{"formula": "cubic Ti-V-Pt compound Ti2VPt", "sg": "#225", "case": "neutral vanadium vacancy defect (Va_V), 32-atom supercell", "xc": "RPBE", "density of states within about 0.4 eV of the Fermi level [states/eV per atom]": 0.924, "spin polarisation near the Fermi level [%]": -37.16, "net spin moment of the cell [μB]": 5.632, "largest spin moment on one atom [μB]": 1.072}
{"formula": "trigonal GaInSeTe", "sg": "#156", "xc": "PBE+D3(BJ)", "lattice constant a [Å]": 4.053, "lattice constant c [Å]": 16.49}
{"formula": "CsCl-type RuTi(110) surface", "case": "d_slab = 10.9 Å", "xc": "r²SCAN", "density of states within about 0.2 eV of the Fermi level [states/eV per atom]": 0.628}
{"formula": "α-titanium trichloride", "sg": "#148", "case": "2D sheet, 2L", "xc": "PBE+D3(BJ)", "work function [eV]": 5.2}
{"formula": "C", "sg": "Fd-3m", "xc": "SCAN", "volume [Å³ per atom]": 6, "observed": "volume 5.67 Å³/atom (303 K, diffraction)"}
{"formula": "monoclinic sodium tetrachlorobismuthate", "sg": "#12", "case": "2D sheet, 1 layer thick", "xc": "PBE+D3(BJ)", "computed band gap [eV]": 2.9}
{"formula": "orthorhombic Ir-Co compound Ir2Co3", "sg": "#71", "xc": "PBE", "computed band gap [eV]": 0.0}
{"formula": "zinc-blende GaSb", "sg": "F-43m", "case": "Te substituting for Sb, 1 in 16", "xc": "RPBE+D3", "remark": "doubtful: it includes the strain energy of another functional's geometry", "substitution energy [eV]": 0.2}
{"formula": "tetragonal titanium niobium nitride (TiNbN2)", "sg": "#141", "case": "(001) surface plane, d_slab = 8.6 Å", "xc": "LDA", "remark": "doubtful: it includes the strain energy of another functional's geometry", "surface energy [J/m²]": 1.8}
{"formula": "monoclinic NiCoGeSi", "sg": "#11", "xc": "PET-OMat-S (machine-learned potential)", "remark": "without LO-TO splitting", "top optical phonon [cm⁻¹]": 396}
{"formula": "Al2O3", "sg": "R-3", "case": "neutral O interstitial, 40-atom cell, O-rich", "xc": "PBE", "remark": "doubtful: it includes the strain energy of another functional's geometry", "defect formation energy [eV]": 3.5}
{"formula": "rhombohedral FeBiLaScO6", "sg": "#146", "xc": "PBE+U", "remark": "not the ground state; doubtful: it includes the strain energy of another functional's geometry", "energy of mixing from ScBi2FeO6 and ScLa2FeO6 in the R3 structure [meV/atom]": 8.669}